Within r2SCAN, neutral Zr on the Hf site (ZrHf) in HfZr5N6 in P-6m2 (48-atom cell) is found to have an avg. 1NN radial relaxation around the defect (+ outward, − inward) of 0.021 Å and a maximum displacement of a host atom from its unrelaxed position of 0.022 Å.
Zr on the Ca site (ZrCa) in scheelite-type calcium molybdenum oxide in I41/a (1 in 4) was studied in HSE06 (remark: doubtful: the result may have an error that comes from the set-up or the analysis), where its maximum atom-resolved spin moment equals 0.500 Bohr magnetons.
Within LDA, Br on the S site (BrS) (4-fold site) in Rh3S8 in R-3 (1 in 24) is found to have a density of electronic states g(E) within roughly 0.4 eV on either side of the Fermi level of 0.276 states/eV per atom.
Within PBEsol, a U2PN2(10-11) slab in P-3m1 (11.6 Å film) is found to have an E_surf of 2.1 J/m².
a rutile-type iridium dioxide(101) slab (5.2 Å film) was studied in LDA (remark: doubtful: it includes the strain energy of another functional's geometry), where its E_surf equals 2.1 J/m².
Co2NiPd2Pt5Cu6 in P1 was studied in PET-OMat-S (machine-learned potential), where its volume per atom equals 13 A^3/atom.
SnPtGe in F-43m was studied in optB88-vdW, where its density of electronic states g(E) within roughly 0.2 eV on either side of the Fermi level equals 0.431 states/eV per atom, its mean Fermi velocity ⟨vF⟩ equals 8.139 10⁵ m/s, its Hill shear modulus equals 12.87 GPa, its Young's modulus (Voigt–Reuss–Hill average) equals 36.84 GPa, its C11 equals 122.4 GPa and its C12 equals 71.85 GPa.
Fe2Co2Pd4AsP3 in Fmm2 was studied in OFR2 (remark: doubtful: it includes the strain energy of another functional's geometry), where its ΔHf equals -0.5 eV/atom.
Within r2SCAN+rVV10, a Pt3In(0001) slab in P63/mmc (9.2 Å film) is found to have an E_surf of 1.8 J/m².
Within HSE06, Mg2Cd2Zn4Te3Se5 in Pm is found to have a mixing energy relative to MgCdZn2Te4 and MgCdZn2Se4 in the R3m structure of 33.29 meV/atom.
a Ni3Sn-type La3Al(0001) slab in P63/mmc (13.4 Å film) was studied in PBEsol (remark: doubtful), where its density of electronic states g(E) within roughly 0.2 eV on either side of the Fermi level equals 1.145 states/eV per atom.
A neutral Ga vacancy (VGa) in Zr6FeGa2 in P-62m (27-atom cell, from the pure elements) was studied in r2SCAN+rVV10 (remark: doubtful: it includes the strain energy of another functional's geometry), where its formation energy equals 3.3 eV.
Within PBEsol, Ga5Al2N5As2 in Cm is found to have a ΔHf of -0.5 eV/atom.
Ni on the Zn site (NiZn) in CaZnSi in P63/mmc (1 in 8) was studied in HISS, where its density of electronic states g(E) within roughly 0.4 eV on either side of the Fermi level equals 0.180 states/eV per atom.
Within PBEsol, a GaAl2AsSb2(100) slab in I-4m2 (8.5 Å film) is found to have an E_vac − E_CBM of 4.2 eV.
Within r2SCAN-L, Se on the S site (SeS) (site 2 of 5) in TaW3S5Te3 in Pm (1 in 10) is found to have a density of electronic states g(E) within roughly 0.4 eV on either side of the Fermi level of 0.336 states/eV per atom.
Within LDA, Ba3Au8Sn3 in C2/m is found to have a density of electronic states g(E) within roughly 0.4 eV on either side of the Fermi level of 0.402 states/eV per atom.
Within HSE06, a (11-20) surface slab of MgSn2As2 (about 8 Å thick (on the ordered crystal's own axes), with Zn for the outermost Sn) is found to have a computed band gap of 0.4 eV.
Within PBEsol, an IrCo2(11-20) slab in P-6m2 (3.9 Å film) (remark: not the ground state) is found to have a work function of 4.7 eV.
Within r2SCAN, a TiNb2Ga2(101) slab in P4/mbm (12.4 Å film) is found to have a computed band gap of 0.0 eV.
a Co2NiCu(100) slab in I-4m2 (5.3 Å film) was studied in r2SCAN, where its work function equals 4.6 eV.
Neutral interstitial La (La_i) in La2Au4InGa3 in P-4m2 (30-atom cell) was studied in HISS, where its density of electronic states g(E) within roughly 0.4 eV on either side of the Fermi level equals 0.350 states/eV per atom.
A neutral Sb vacancy (VSb) in SbSe in C2/m (36-atom cell, Sb-rich) was studied in PBEsol+D3 (remark: doubtful: it includes the strain energy of another functional's geometry), where its formation energy equals 0.9 eV.
Within PBEsol, Ta3Nb2C5 in Immm is found to have a density of electronic states g(E) within roughly 0.2 eV on either side of the Fermi level of 0.327 states/eV per atom.
Within HSEsol, F on the O site (FO) (next to 3 Na, 2 Ni and 1 Pb) in Na2NiPbO4 in P2/m (25% F) (remark: doubtful) is found to have a computed largest spacing between adjacent energy levels near the Fermi level of 0.859 eV.
Within HSE06, Re on the Ge site (ReGe) in Ag2GeS3 in Cm (1 in 6) is found to have a computed largest spacing between adjacent energy levels near the Fermi level of 0.979 eV, a computed HOMO-LUMO energy gap ΔEHL of 0.979 eV, a total spin magnetic moment of the cell of 1 Bohr magnetons and a maximum atom-resolved spin moment of 0.535 Bohr magnetons. As measured, undoped Ag2GeS3 (Cmc21) has a band gap of 1.98 eV (optical absorption edge).
Within PBEsol, Rb4I7Cl in Amm2 is found to have a harmonic mean of the directional hole effective masses of 0.919 mₑ and a highest zone-center phonon frequency of the computed cell of 238.8 cm^-1.
C substituting for N in Ca8PN4 in F-43m (6.25% C) was studied in r2SCAN (remark: doubtful: the average over energy may be far from the value at the Fermi level itself, and can even change the other way), where its density of electronic states g(E) within roughly 0.4 eV on either side of the Fermi level equals 0.243 states/eV per atom.
Cs2ThIBr5 in I4mm was studied in r2SCAN, where its ΔHf equals -2.2 eV/atom.
Within HSE06, a CoAg2Al2(11-20) slab in R3m (5.6 Å film) is found to have a density of electronic states g(E) within roughly 0.2 eV on either side of the Fermi level of 0.203 states/eV per atom, a spin polarization near the Fermi level of 14.85 % and a maximum atom-resolved spin moment of 1.988 Bohr magnetons.
A neutral Te vacancy (VTe) (site 2 of 3) in Cd2Hg2STe3 in Pmm2 (32-atom cell) was studied in LDA, where its computed largest spacing between adjacent energy levels near the Fermi level equals 0.604 eV and its computed HOMO-LUMO energy gap ΔEHL equals 0.604 eV.
A neutral H interstitial defect (H_i) in Cd3InAlO6 in R3m (33-atom cell, from the pure elements) was studied in SevenNet-l3i5 (machine-learned potential), where its formation energy equals -0.2 eV.